Computed values

Within HSE06+D3, CH5NS2 [Pc] (under 4 GPa) is found to have a volume of 10.8 Å³ per atom. Within optB88-vdW, ZrMn6GaSi5 [P-6m2] is found to have a DOS within ~0.4 eV of EF of 0.751 states/eV per atom, a spin polarisation near the Fermi level of 27.89 % and a largest local magnetic moment (spin contribution) of 1.743 μB. GeSi5 [Fmm2] (on the lattice of SnSi5) was studied in HSE06, where its computed electronic band gap equals 0.49 eV. MgHg4S4Te [I-4m2] was studied in PBEsol, where its volume equals 26.5 Å³ per atom. Within HSE06, Mn2Pd3Au3 [Pmmm] is found to have a formation energy of -0.52 eV atom⁻¹. Zr2Ru3PtSi2Ge [Amm2] was studied in WC (remark: doubtful: it includes the strain energy of another functional's geometry), where its formation energy equals -0.73 eV atom⁻¹. ZrTiSe2Te2 [P3m1] (under 3 GPa) was studied in optB88-vdW, where its DOS within ~0.2 eV of EF equals 0.337 states/eV per atom. Within HSE06, Sr5CaO6 [C2/m] (-3% biaxial strain in the (010) plane) is found to have a distance from oxygen to the furthest atom in its first coordination sphere of 2.617 Å and a relative change in the (010) interplanar spacing of 2.031 %. SrPbMo2O8 [I-4] (under uniaxial strain of +1.6% in the [001] direction) was studied in MACE-MPA-0 (machine-learned potential), where its ΔE vs. the undeformed cell equals 0.794 meV atom⁻¹ and its stress along the uniaxial loading direction (positive for tension) equals 1.044 GPa. Ba3RuFe2O9 [P-3m1] was studied in PBEsol, where its DOS within ~0.4 eV of EF equals 0.438 states/eV per atom, its spin polarisation near the Fermi level equals 27.08 % and its largest local magnetic moment (spin contribution) equals 2.949 μB. Within CHGNet 0.3.0 (machine-learned potential), CaV2O6 [P-31m] is found to have a polycrystalline shear modulus in the Voigt-Reuss-Hill approximation of 18.98 GPa, a Hill-averaged Young's modulus of 52.70 GPa, a c11 of 148.9 GPa, a c12 of 102.4 GPa, a c13 of 46.02 GPa and a c33 of 84.02 GPa. LiCrS2 [P-3m1] was studied in HSE06 (remark: not the ground state), where its largest local magnetic moment (spin contribution) equals 3.006 μB. As measured, it has an ordered moment of 2.26 μB (powder, for Cr, neutron diffraction). trilead tetraoxide [P4_2/mbc] (under uniaxial strain of -2.4% in the [110] direction) was studied in PBEsol, where its volume equals 18.3 Å³ per atom. Experiment gives unstrained Pb3O4 (P42/mbc) a volume of 18.20 Å³/atom (293 K, diffraction). Within OFR2, zirconium digermanide [P6/mmm] is found to have a DOS within ~0.2 eV of EF of 0.546 states/eV per atom, a Fermi velocity averaged over the Fermi surface of 6.536 10⁵ m/s and an energy relative to the P6222 phase of 430.8 meV atom⁻¹. RuNiCu [Imm2] (at 5 GPa) was studied in rev-vdW-DF2, where its volume equals 11.9 Å³ per atom. Within PBEsol, LaCoPtSi2 [P4/nmm] is found to have a net spin moment of 0.08 μB per atom. CaNb2O6 [P4/mmm] was studied in SCAN, where its computed electronic band gap equals 1.90 eV. In4Al2N5P [P3m1] was studied in r2SCAN+rVV10, where its volume equals 15.0 Å³ per atom. Within MACE-MPA-0 (machine-learned potential), Mn7Cr [I4/mmm] is found to have a polycrystalline shear modulus in the Voigt-Reuss-Hill approximation of 73.45 GPa, a Hill-averaged Young's modulus of 172.1 GPa, a c11 of 218.9 GPa, a c12 of -23.00 GPa, a c13 of 63.28 GPa and a c33 of 141.8 GPa. Within PBEsol, Li3ClI2 [Imm2] is found to have a min. optical phonon freq. at Γ (imag. as negative) of 40.68 1/cm. Al5P2As3 [Imm2] was studied in TASK, where its orientationally averaged effective hole mass (harmonic average) equals 0.417 m_e. Within HSE06, Pb7SnS6Se2 [P2/m] (+1.5% (100) biaxial strain) is found to have a computed electronic band gap of 0.53 eV. LaAu4Ag [F-43m] was studied in LDA, where its formation energy equals -0.47 eV atom⁻¹. Within PBEsol, Sc3CoCu2 [P4/mmm] is found to have a DOS within ~0.2 eV of EF of 0.726 states/eV per atom, a largest local magnetic moment (spin contribution) of 0.550 μB, a magnetocrystalline anisotropy energy (MAE, easy axis positive) of 0.004 meV atom⁻¹, a Ku of 0.035 MJ/m³ and an orbital moment of the most magnetic element of 0.033 μB. Within r2SCAN+D3(BJ), phosphoryl tribromide [Aem2] is found to have a conduction-band effective mass of 1.46 m_e. fluorite americium(IV) oxide (+1.5% (001) biaxial strain) was studied in HSE06, where its net spin moment equals 1.67 μB per atom. Within r²SCAN, InGa4P2As3 [Imm2] (under uniaxial strain of -1% in the [010] direction) is found to have an orientationally averaged effective hole mass (harmonic average) of 0.319 m_e. ZrTiSe2S2 [P2/m] (+1.5% biaxial strain in the (100) plane) was studied in HSE06+D3, where its computed electronic band gap equals 0.94 eV. Within PBEsol, Ruddlesden-Popper distrontium stannate [I4/mmm] (under 3 GPa) is found to have an orientationally averaged effective hole mass (harmonic average) of 1.293 m_e. WTeO6 [Cmmm] was studied in r²SCAN, where its volume equals 14.6 Å³ per atom. Within r²SCAN, niobium trialuminide [Pm-3m] is found to have a volume of 15.7 Å³ per atom. Within PBEsol+D3, indium gallium zinc oxide [R3m] (+0.5% (10-10) biaxial strain) (remark: doubtful) is found to have an orientationally averaged effective hole mass (harmonic average) of 1.130 m_e.